{"compound": "orthorhombic CsKAgNbS4", "space_group": "Fdd2, #43", "method": "HSE06", "calculated band gap [eV]": 3.04}
{"compound": "orthorhombic Nd7ThRu8O24", "space_group": "Pmm2, #25", "method": "r2SCAN", "density [g/cm³]": 8.43, "energy above competing phases [meV/atom]": 95, "states at Fermi level [per eV per atom]": 0.10}
{"compound": "tetragonal LiPd2ScTe2", "space_group": "I-42d, #122", "method": "r2SCAN+rVV10", "bulk modulus [GPa]": 83}
{"compound": "hexagonal V2Ru3Ir3", "space_group": "P-6m2, #187", "method": "r2SCAN", "volume [Å³ per atom]": 13.6}
{"compound": "tetragonal Sr2In2Ta3O10", "space_group": "I4/mmm, #139", "method": "r2SCAN+rVV10", "net moment [μB per atom]": 0.00}
{"compound": "MnCoRhSb", "space_group": "F-43m", "experiment": "MnCoRhSb (alloy, F-43m): saturation moment per atom = 1.375 μB (5 K, SQUID magnetometry)", "method": "r2SCAN", "net moment [μB per atom]": 1.50}
{"compound": "TlIn2(OH)F8·H2O", "space_group": "P21/m", "system": "(100) surface", "method": "r2SCAN+rVV10", "remark": "from the mean of two faces 0.6 eV apart; a learned potential puts a cut that couldn't be used 0.10 J/m² lower", "semilocal ionisation energy [eV]": 8.99, "semilocal electron affinity [eV]": 6.12}
{"compound": "Cd2SiAs2Br2", "space_group": "I-42d", "system": "(102) surface", "method": "r2SCAN+rVV10", "surface energy [J/m²]": 0.51}